When the RbSnCl$_3$ (010) surface (space group Amm2, No. 38) (19.0 Å thick film) is calculated with rev-vdW-DF2 (remark: doubtful: the cells may differ in a second way, such as a distortion that only some of them made, so their differences needn't come from the stated change), the ionization potential is 5.20 eV. We ran r²SCAN+rVV10 on a freestanding sheet of WMoS$_4$ and found that its ionization potential is 6.07 eV. When a freestanding sheet of CrCl$_3$ is calculated with PBEsol, the ionization potential is 6.48 eV. When the MgY$_2$GeO$_6$ (11$\bar{2}$0) surface (space group R$\bar{3}$, No. 148) (8.1 Å thick film) is calculated with PBEsol, the ionization potential is 6.34 eV. We ran SCAN+rVV10 on a freestanding sheet of PtS$_2$ (space group Pbca, No. 61) (N = 3 layers) and found that its ionization potential is 5.56 eV. When a sheet of Pb3CdSSe3 (space group Imm2) (2 layers) is calculated with SCAN (remark: doubtful), the ionization potential is 4.67 eV. We ran r²SCAN+D3(BJ) on the Cd$_3$Hg$_2$SeTe$_4$ (100) surface (space group Imm2, No. 44) (9.1 Å thick film) and found that its ionization potential is 5.37 eV. When WS2 (R3m) is measured, the ionisation energy is 5.74 eV (film, 1 layer). We ran HSEsol on a freestanding sheet of rhombohedral WS$_2$ (1-layer) and found that its ionization potential is 6.14 eV. We ran r2SCAN on a freestanding sheet of SnPt$_2$S$_2$Se$_4$ (space group C2/m, No. 12) (N = 2 layers) and found that its ionization potential is 5.95 eV. When the Zn$_2$ZrF$_8$ (001) surface (space group C2/m, No. 12) (8.5 Å thick film) is calculated with WC, the ionization potential is 8.20 eV. When Br substituting for Se in a sheet of NiSe2 (5.56% Br) is calculated with HSE06, the ionization potential is 5.51 eV. In experiments on SnS (Pnma), the ionisation energy is 4.71 eV (single crystal, 300 K, XPS). When the SnS (001) surface (space group P4/nmm, No. 129) (11.5 Å thick film) is calculated with HISS+SOC, the ionization potential is 4.85 eV. When the Pb$_2$SnSe$_3$ (010) surface (space group Cmmm, No. 65) (9.1 Å thick film) is calculated with SCAN+rVV10, the ionization potential is 4.25 eV. When a neutral Se vacancy (next to 1 V and 2 W) in a sheet of WMoVSe6 (27-atom cell) is calculated with PBEsol (remark: doubtful), the ionization potential is 5.23 eV. When the (100) surface of In2Ga3As2Sb3 (space group Imm2) (8.6 Å film) is calculated with rev-vdW-DF2, the ionization potential is 4.51 eV. When the (11-20) surface of Cs2K2HgSb2 (space group R-3m) (9.1 Å film) is calculated with HISS, the ionization potential is 3.16 eV. When the RbTlS (110) surface (space group C2/m, No. 12) (8.4 Å thick film) is calculated with HISS, the ionization potential is 3.97 eV. We ran r2SCAN on the (11-20) surface of Th2N2Se (space group P-3m1) (6.0 Å film) and found that its ionization potential is 3.97 eV. As measured, In2O3 (Ia-3) has an ionisation energy of 8.15 eV. We ran HLE17 on the (0001) surface of corundum-type In2O3 (space group R-3c) (7.3 Å film) and found that its ionization potential is 7.96 eV. When a (11$\bar{2}$0) thin film of Ga$_4$BP$_4$Sb (ca. 8 Å thick, in the ordered crystal's own setting, outermost P sites occupied by N) is calculated with PBEsol, the ionization potential is 4.66 eV. We ran OFR2 on the Cu$_2$HgSiSeTe$_3$ (010) surface (space group Cm, No. 8) (12.8 Å thick film) (remark: doubtful: the cells may differ in a second way, such as a distortion that only some of them made, so their differences needn't come from the stated change) and found that its ionization potential is 5.14 eV. We ran HSE06 on a 2D sheet of Sb2SSeTe and found that its ionization potential is 5.36 eV. When the BaCu$_2$HfSe$_4$ (001) surface (space group I222, No. 23) (12.7 Å thick film) is calculated with HSE06, the ionization potential is 5.76 eV. We ran PBEsol on the double perovskite La$_2$MnNiO$_6$ (010) surface (space group P2$_1$/c, No. 14) (10.8 Å thick film) and found that its ionization potential is 4.87 eV. We ran HSE06 on the (110) facet of lithium aluminum selenide (LiAlSe2) (space group I-42d, no. 122) (8.3 Å film) and found that its ionization potential is 6.75 eV. We ran HSE06 on the AgHg$_2$BSe$_4$ (100) surface (space group I$\bar{4}$, No. 82) (11.5 Å thick film) and found that its ionization potential is 5.97 eV. When the PbFCl-type HoSF (100) surface (3.7 Å thick film) is calculated with EV93, the ionization potential is 5.94 eV. We ran r²SCAN+D3(BJ) on a freestanding sheet of InGa$_5$Te$_4$S$_2$ (space group Cm, No. 8) (N = 3 layers) (remark: doubtful) and found that its ionization potential is 5.41 eV. When the Pb$_4$SnS$_5$ (100) surface (space group I4/m, No. 87) (9.3 Å thick film) is calculated with HSE06 (remark: doubtful: the cells may differ in a second way, such as a distortion that only some of them made, so their differences needn't come from the stated change), the ionization potential is 4.82 eV. When a sheet of WMoSSe3 (space group Pm) (2 layers) is calculated with HSE06@PBE (remark: doubtful), the ionization potential is 5.56 eV. We ran r2SCAN on the Na$_3$LaCl$_6$ (11$\bar{2}$0) surface (space group R$\bar{3}$, No. 148) (3.5 Å thick film) and found that its ionization potential is 7.44 eV. We ran PBEsol on the (100) surface of Ba2AgSbO6 (space group I4/m) (5.6 Å film) and found that its ionization potential is 5.28 eV.